DFT results

* AlB2N3 [Cm], (001)-plane biaxial strain: -2.4%: HSE06@PBE calculated direct gap Eg,dir 5.366 eV
* Si3Sn [P3m1]: vdW-DF-C09 (remark: without LO-TO splitting) ω_max(Γ) 462 1/cm
* ThTc2Si2 [I4/mmm]: WC+SOC density of states N(E) averaged over approximately EF ± 0.2 eV 0.901 states/eV per atom
* Al2SeTe [R3m]: DFT-LDA (remark: without LO-TO splitting) ω_max(Γ) 454 1/cm
* rocksalt BeO: DFT (PBEsol) (remark: doubtful) static dielectric constant ε0 176.9; vs experimental value: BeO (P63mc): static permittivity = 6.8 (ceramic)
* Si5Sn3 [P-43m]: DFT (PBEsol) V/N 25.0 Å³ per atom
* CaCd2P2 [P-3m1], -1.6% uniaxial strain parallel to [11-20]: DFT (PBEsol) (remark: doubtful) average electronic part of the relative permittivity 12.08, orientationally averaged refractive index in the long-wavelength limit 3.476
* Co2MnNi3O8 [R-3m]: PBE+U maximum atom-resolved spin moment 3.180 μB
* Er2Nd5Mn8Si10 [Cmmm]: DFT (PBE) cell parameter a 6.856 Å, lattice constant b 31.69 Å, cell parameter along the c axis 4.165 Å
* MoS2Te2W [Cm], (100)-plane biaxial strain: +1.5%: PET-OMAD-S+D3(BJ) (machine-learned potential) V/N 20.4 Å³ per atom
* Ge3Si [C2/m], +3% uniaxial strain parallel to [001]: r2SCAN meta-GGA E_strain 8.837 meV per atom, σ_uniaxial (tensile > 0) 4.239 GPa
* RhRu3 [Pmm2]: PET-OMat-S (machine-learned potential) formation enthalpy 0.01 eV/atom
* Ge2Si5Sn3 [R3m]: r2SCAN meta-GGA (remark: doubtful) density of states N(E) averaged over approximately EF ± 0.2 eV 0.116 states/eV per atom
* Co3Fe4Ni [P4/mmm], +1.5% uniaxial strain parallel to [110]: WC total magnetic moment per atom 2.12 μB/atom
* Ba2BiNbO6 [P4/mmm]: DFT-LDA (remark: doubtful: it includes the strain energy of another functional's geometry) formation enthalpy -2.69 eV/atom
* GeO4Zr [I-4m2]: PET-OMAD-S (machine-learned potential) V/N 12.4 Å³ per atom; vs experimental value: GeO4Zr (I41/a): volume = 10.41 Å³/atom (diffraction)
* La4Zr3O12 [R-3], -0.8% biaxial strain in the (10-10) plane: DFT (PBE) electron effective mass 1.56 m₀
* NbTaW2 [F-43m], under 6 GPa pressure: WC density of states N(E) averaged over approximately EF ± 0.2 eV 0.620 states/eV per atom, average band velocity magnitude at EF 7.542 10⁵ m/s
* MoS2Se2W [P3m1], +1% uniaxial strain parallel to [11-20]: PBE+D3(BJ) cell parameter a 3.217 Å, cell parameter along the c axis 12.38 Å, D_calc 7.464 g/cm³, average nearest-neighbor distance ⟨dNN⟩ 2.446 Å, smallest first-neighbour distance of sulfur 2.401 Å, maximum first-shell bond length around sulfur 2.417 Å
* Ga3PAsSb [Cm]: PET-OMat-S+D3(BJ) (machine-learned potential) K0 63 GPa
* Li2CdZnP2 [R3m], +1% biaxial strain in the (0001) plane: PET-OMAD-S (machine-learned potential) E_strain 1.427 meV per atom, mean biaxial stress (tension positive) 1.329 GPa
* hcp La: DFT (PBEsol) D_calc 6.644 g/cm³, average nearest-neighbor distance ⟨dNN⟩ 3.659 Å, cell parameter a 3.664 Å, cell parameter along the c axis 5.972 Å, average distance from the La site to its 12 nearest neighbors 3.662 Å; vs experimental value: La (hexagonal, P63/mmc): density = 6.145 g/cm³ (293 K)
* PbSb2O6-type SrSb2O6 [P-31m]: DFT (PBE) calculated direct gap Eg,dir 3.351 eV
* Ge2Ir3PtSi2 [Amm2]: r2SCAN+rVV10 (remark: doubtful: it includes the strain energy of another functional's geometry) formation enthalpy -0.31 eV/atom